Calculated properties

DFT (PBE) gives the zirconium ruthenium oxide ZrRuO₄ [Cmmm, #65] a lattice parameter a of 6.673 angstrom, a b of 6.721 angstrom and a c of 3.212 angstrom. DFT (PBE) gives a substitutional Ga impurity at the Ge site in tungsten germanide WGe₂ [I4/mmm, #139] (1 of 18 replaced) a lattice parameter a of 3.343 angstrom, a c of 8.291 angstrom, a mean dopant-site bond length (CN = 10) of 2.749 angstrom and a volume change per atom of -0.120 %. DFT (PBE) gives a substitutional Te impurity at the Sb site in InSb-I (1 of 16 replaced) a lattice parameter a of 6.662 angstrom, a mean dopant-site bond length (CN = 4) of 2.993 angstrom and a volume change per atom of 0.975 %. DFT (PBEsol) predicts that a (010) film of Si2N2O (about 8 Å thick) has a lattice parameter a of 4.865 angstrom, a b of 8.921 angstrom, a ⟨d_NN⟩ of 1.648 angstrom and a thickness between the outermost atoms of 6.962 angstrom. DFT (PBEsol) predicts that a substitutional N impurity at the C site (next to 4 Si) in TaSi₂C₂Sn [Imm2, #44] (dopant: N, 10%) has a lattice parameter a of 2.991 angstrom, a b of 3.046 angstrom, a c of 18.95 angstrom, a mean dopant-site bond length (CN = 4) of 1.889 angstrom and a volume change per atom of -0.742 %. DFT (PBE) predicts that the scandium indium nitride Sc₃InN₄ [R3̄m, #166] has a lattice parameter a of 3.240 angstrom, a c of 31.45 angstrom, a theoretical density of 5.329 g/cm^3, a ⟨d_NN⟩ of 2.270 angstrom and a mean nearest-neighbour (NN) distance of indium for a coordination number of 6 of 2.331 angstrom. DFT (PBE) predicts that a sheet of TaSe2 has a lattice parameter a of 3.470 angstrom and a thickness between the outermost atoms of 3.360 angstrom. DFT (r2SCAN) gives a substitutional Cl impurity at the Br site in SrHBr [P4/nmm, #129] (1 of 16 replaced) a lattice parameter a of 4.217 angstrom, a c of 7.310 angstrom, a mean dopant-site bond length (CN = 9) of 3.212 angstrom and a volume change per atom of -0.607 %. rev-vdW-DF2 gives a substitutional Cl impurity at the Se site in Mo₂S₃Se [P3m1, #156] (1 of 4 replaced) a lattice parameter a of 3.186 angstrom, a c of 12.45 angstrom, a mean dopant-site bond length (CN = 3) of 2.499 angstrom and a volume change per atom of -1.162 %. DFT (r2SCAN) predicts that HfSi7C8 [Pm] has a lattice parameter a of 5.449 angstrom, a b of 3.135 angstrom and a c of 10.30 angstrom. DFT (PBEsol) predicts that GaAl2As3 [I-4m2] has a lattice parameter a of 4.024 angstrom and a c of 17.04 angstrom. DFT (r2SCAN) gives P substituting for Ge in GeSi3 [Pmma] (12.5% P) a lattice parameter a of 3.869 angstrom, a b of 3.877 angstrom, a c of 10.91 angstrom, a mean dopant-site bond length (CN = 4) of 2.346 angstrom and a volume change per atom of -1.127 %. DFT (PBE) predicts that the gallium scandium oxide GaScO₃ [C2/m, #12] has a lattice parameter a of 12.96 angstrom, a b of 3.194 angstrom, a c of 6.005 angstrom, a theoretical density of 4.453 g/cm^3, a ⟨d_NN⟩ of 1.908 angstrom and an interaxial angle β in the conventional cell of 102.4 degrees. DFT (PBEsol) predicts that Ga substituting for In in chalcopyrite CuInSe2 [I-42d] (1 in 8) has a lattice parameter a of 5.748 angstrom, a c of 11.53 angstrom, a mean dopant-site bond length (CN = 4) of 2.470 angstrom and a volume change per atom of -1.260 %. DFT (PBE) predicts that a substitutional Mn impurity at the Ag site in chalcopyrite GaAgSe₂ (1 of 8 replaced) has a lattice parameter a of 6.016 angstrom, a c of 11.41 angstrom, a mean dopant-site bond length (CN = 4) of 2.564 angstrom and a volume change per atom of 0.359 %. DFT (r2SCAN) gives a substitutional P impurity at the N site in Zr₃CN [R3c, #161] (1 of 6 replaced) a lattice parameter a of 5.761 angstrom, a c of 16.12 angstrom, a mean dopant-site bond length (CN = 6) of 2.497 angstrom and a volume change per atom of 3.124 %. PBE+D3(BJ) gives a substitutional As impurity at the Te site (site 1 of 8) in molybdenum tungsten telluride MoW₃Te₈ [Pm, #6] (dopant: As, 12.5%) a lattice parameter a of 6.288 angstrom, a b of 3.456 angstrom, a c of 13.10 angstrom, a mean dopant-site bond length (CN = 3) of 2.656 angstrom and a volume change per atom of -3.543 %. DFT (PBE) predicts that Cd5SSe2Te2 [R3m] has a lattice parameter a of 4.465 angstrom and a c of 54.74 angstrom. DFT (PBEsol) gives a substitutional F impurity at the C site in Hf₂CH [R3̄m, #166] (1 of 7 replaced) a lattice parameter a of 3.256 angstrom, a c of 15.73 angstrom, a mean dopant-site bond length (CN = 6) of 2.351 angstrom and a volume change per atom of 0.079 %. Experimentally, NbAgO3 (P4/mbm) has a = 5.582, c = 3.959 Å (tetragonal P4/mbm, 733 K). Experimentally, NbAgO3 (perovskite type) has a density of 6.782 g/cm³ (X-ray cell volume). DFT (PBEsol) predicts that T-phase NbAgO₃ has a lattice parameter a of 5.497 angstrom, a c of 3.950 angstrom, a theoretical density of 6.924 g/cm^3, a ⟨d_NN⟩ of 2.083 angstrom and a mean nearest-neighbour (NN) distance of niobium for a coordination number of 6 of 1.986 angstrom. DFT (PBEsol) gives Fe3Pt4Ni5 [P2/m] a lattice parameter a of 5.302 angstrom, a b of 3.568 angstrom and a c of 8.291 angstrom. DFT (PBE) gives a substitutional Sb impurity at the Ge site in rhombohedral GeTe (dopant: Sb, 25%) a lattice parameter a of 4.243 angstrom, a c of 11.43 angstrom, a mean dopant-site bond length (CN = 3) of 3.092 angstrom and a volume change per atom of 5.558 %. In experiments on InAgS2 (I-42d), a = 5.828, c = 11.19 Å (chalcopyrite, L.T., 298 K) and the density is 5 g/cm³ (chalcopyrite, X-ray). DFT (PBEsol) predicts that chalcopyrite InAgS₂ [I4̄2d, #122] has a lattice parameter a of 5.800 angstrom, a c of 11.33 angstrom, a theoretical density of 4.999 g/cm^3, a ⟨d_NN⟩ of 2.484 angstrom and a minimum nearest-neighbour distance of 2.476 angstrom. Experiment gives Si3N4 (P31c) a = 7.752, c = 5.619 Å. DFT (PBE) predicts that α-Si3N4 [P31c] has a lattice parameter a of 7.814 angstrom and a c of 5.663 angstrom.